Compound & Symmetry & System & Method & Remark & Result & lab value \\
\hline
Co3Rh3Pt2 & Pmm2 & on the lattice of Fe3Co3Pt2 & SOGGA & - & density of electronic states g(E) within roughly 0.2 eV on either side of the Fermi level 1.204 states/eV per atom; spin polarization near E$_{F}$ -6.00 %; maximum atom-resolved spin moment 1.825 μB & - \\
Hf$_{2}$C & P$\bar{3}$m1, #164 & - & HSE06 hybrid DFT & - & density of electronic states g(E) within roughly 0.2 eV on either side of the Fermi level 0.490 states/eV per atom; Fermi-surface average of v$_{F}$ 4.291 10⁵ m/s; single-crystal elastic constant C11 346.6 GPa; single-crystal elastic constant C12 68.01 GPa; single-crystal elastic constant C13 50.96 GPa; single-crystal elastic constant C33 291.8 GPa & - \\
lutetium monogermanide (LuGe) & Cmcm, #63 & on the lattice of YGe & HISS & - & density of electronic states g(E) within roughly 0.2 eV on either side of the Fermi level 0.364 states/eV per atom; Fermi-surface average of v$_{F}$ 6.297 10⁵ m/s; G$_{H}$ 49.25 GPa; modulus of elasticity (Hill average) 118.8 GPa; ν (Hill average) 0.206; longitudinal wave speed c$_{L}$ in a polycrystal 3.814 km/s & - \\
Ru2Te & P63/mmc & - & MS2 & - & density of electronic states g(E) within roughly 0.2 eV on either side of the Fermi level 0.951 states/eV per atom & - \\
CdO & Fm-3m & +1.6% biaxial strain in the (001) plane, other dimensions held & DFT (PBEsol) & - & density of electronic states g(E) within roughly 0.2 eV on either side of the Fermi level 0.228 states/eV per atom; Fermi-surface average of v$_{F}$ 2.275 10⁵ m/s; ΔE vs. the undeformed cell 6.011 meV/atom; average in-plane stress (tensile positive) 4.672 GPa & - \\
Rh$_{3}$Zn$_{2}$Sb & P$\bar{3}$m1, #164 & - & DFT (PBEsol) & - & density of electronic states g(E) within roughly 0.2 eV on either side of the Fermi level 0.567 states/eV per atom & - \\
Ca2IrGaO6 & C2/m & -0.75% biaxial strain in the (010) plane & r2SCAN meta-GGA & - & density of electronic states g(E) within roughly 0.2 eV on either side of the Fermi level 0.368 states/eV per atom; spin polarization near E$_{F}$ -98.55 %; maximum atom-resolved spin moment 1.116 μB; ΔE vs. the undeformed cell 1.395 meV/atom; average in-plane stress (tensile positive) -2.557 GPa & - \\
D019 Fe$_{3}$Ga & - & - & DFT (PBEsol) & - & density of electronic states g(E) within roughly 0.2 eV on either side of the Fermi level 0.759 states/eV per atom; spin polarization near E$_{F}$ 8.75 %; maximum atom-resolved spin moment 2.145 μB; E$_{MAE}$ (easy axis > 0) -0.157 meV/atom; MAE density (easy axis if positive) -2.174 MJ/m³; m$_{L}$ (most magnetic element) 0.051 μB & Fe3Ga (Fm-3m): ordered moment 2.5 μB (for Fe) \\
Ag$_{2}$CuAl$_{5}$ & Cmmm, #65 & -2.25% biaxial strain in the (010) plane & DFT (PBEsol) & - & density of electronic states g(E) within roughly 0.2 eV on either side of the Fermi level 0.339 states/eV per atom; ΔE vs. the undeformed cell 11.40 meV/atom; average in-plane stress (tensile positive) -5.252 GPa & - \\
Fe$_{7}$Al$_{2}$ & P$\bar{3}$m1, #164 & - & r2SCAN meta-GGA & - & density of electronic states g(E) within roughly 0.2 eV on either side of the Fermi level 0.511 states/eV per atom; spin polarization near E$_{F}$ -30.95 %; maximum atom-resolved spin moment 2.548 μB & - \\
ZnSe & P63/mmc & - & r2SCAN meta-GGA & - & density of electronic states g(E) within roughly 0.2 eV on either side of the Fermi level 0.073 states/eV per atom; total energy with respect to the NaCl-type structure 13.35 meV/atom & - \\
TiPt6Sn & P4/mmm & - & HSE12s+SOC & - & density of electronic states g(E) within roughly 0.2 eV on either side of the Fermi level 0.223 states/eV per atom & - \\
Ba3BiAs4 & Immm & - & HSE06 hybrid DFT & doubtful & density of electronic states g(E) within roughly 0.2 eV on either side of the Fermi level 0.212 states/eV per atom & - \\
Ni5GaP & P4/mmm & -2% biaxial strain in the (100) plane & DFT-LDA & - & density of electronic states g(E) within roughly 0.2 eV on either side of the Fermi level 0.173 states/eV per atom; ΔE vs. the undeformed cell 10.08 meV/atom; average in-plane stress (tensile positive) -7.670 GPa & - \\
PdAu$_{4}$Ag$_{3}$ & I4/mmm, #139 & +1.2% biaxial strain in the (001) plane & r2SCAN+D3(BJ)+SOC & - & density of electronic states g(E) within roughly 0.2 eV on either side of the Fermi level 0.292 states/eV per atom; ΔE vs. the undeformed cell 1.454 meV/atom; average in-plane stress (tensile positive) 1.091 GPa & - \\
RhPd & I4$_{1}$/amd, #141 & +3% uniaxial strain along [001], other dimensions held & r2SCAN meta-GGA & - & density of electronic states g(E) within roughly 0.2 eV on either side of the Fermi level 1.749 states/eV per atom; Fermi-surface average of v$_{F}$ 2.964 10⁵ m/s; ΔE vs. the undeformed cell 12.43 meV/atom; uniaxial stress σ (positive in tension) 8.964 GPa & - \\